First-principles data

| Compound | Symmetry | Case | Functional | Remark | Result | lab value |
|---|---|---|---|---|---|---|
| InBP₂ (112̄0) | P3m1, #156 | 3.7 Å film | PET-MAD-S 1.6 (machine-learned potential) | - | surface formation energy 0.20 J m-2 | - |
| ordered In₀.₅Ga₀.₅Se | P3̄m1, #164 | ultrathin sheet, 1 layer | HSE06@PBE | - | computed band gap E_g 2.35 eV | - |
| NbMo | Cmmm, #65 | - | PW91 | - | computed band gap E_g 0.00 eV | - |
| Ag₄Al | R3̄m, #166 | In_Ag (next to 9 Ag and 3 Al), 25% In | DFT-PBEsol | - | D(E) averaged from about 0.4 eV below to about 0.4 eV above E_F 0.293 states/eV per atom | - |
| VP | - | (10-10) film, about 8 Å thick, with S for the outermost P | DFT (LDA) | doubtful | net spin moment 0.00 μ_B/atom | - |
| Be₂Ge₂As₃P | Pm, #6 | - | DFT-PBE | - | ρ 4.395 g/cm³; nearest-neighbor distance averaged over all atoms 2.289 Å; unit-cell parameter a 6.623 Å; cell parameter along the b axis 3.822 Å; c 6.633 Å; angle β between the conventional lattice vectors a and c 109.5 degrees | - |
| ordered Mg₀.₅Zn₀.₅O | R3̄m, #166 | neutral V_Zn, under -3% of biaxial strain in the (0001) plane ({111} on the underlying cubic axes), 28-atom cell | RPBE | doubtful: the moment doesn't fit the electron count, so bands are partly filled on this k-mesh | computed largest energy gap near the Fermi level 3.349 eV; computed gap between the highest occupied and lowest unoccupied levels 0.000 eV | Mg0.5Zn0.5O (alloy): band gap 4.5 eV (film) |
| ordered K₀.₅Na₀.₅F | R3̄m, #166 | - | DFT-PBE | doubtful: it includes the strain energy of another functional's geometry | E_form -2.66 eV/atom | - |
| BN | P6̄m2, #187 | ultrathin sheet, 3 layers | non-SCC DFTB+LJ (tight binding) | - | computed lowest direct bandgap 3.946 eV | BN (hexagonal (layered), P63/mmc): smallest direct gap 6.42 eV (film, 300 K, photocurrent excitation spectroscopy) |
| Mg₂AgCuAs₂ (001) | P4̄m2, #115 | 6.6 Å film | SevenNet-0 (machine-learned potential) | - | surface formation energy 0.37 J m-2 | - |
| Ta₂Nb₄O₁₅ | Cm, #8 | - | HSE06@PBE | - | computed band gap E_g 4.67 eV | - |
| α-WP₂ (100) | - | 7.4 Å film | AM05 | - | vacuum work function 4.64 eV | - |
| ZrSiO₄ | - | (110)-oriented film, about 9 Å thick, with S for the outermost O | HSE06@PBE | - | computed band gap E_g 3.42 eV | - |
| MnFeSSe | Pmm2, #25 | ultrathin sheet, 1 layer | rVV10 | doubtful | net spin moment 0.29 μ_B/atom | - |
| Ru₂PtNi₂Al₅ (110) | P4/mmm, #123 | 8.5 Å film | DFT (r2SCAN) | - | vacuum work function 4.81 eV | - |
| LiNbO3 | C2/m | - | DFT-PBE | doubtful: it includes the strain energy of another functional's geometry | E_form -2.54 eV/atom | LiNbO3 (rhombohedral, R3c): formation enthalpy -1342 kJ/mol (powder, 298 K, oxide melt solution calorimetry with thermochemical cycle) |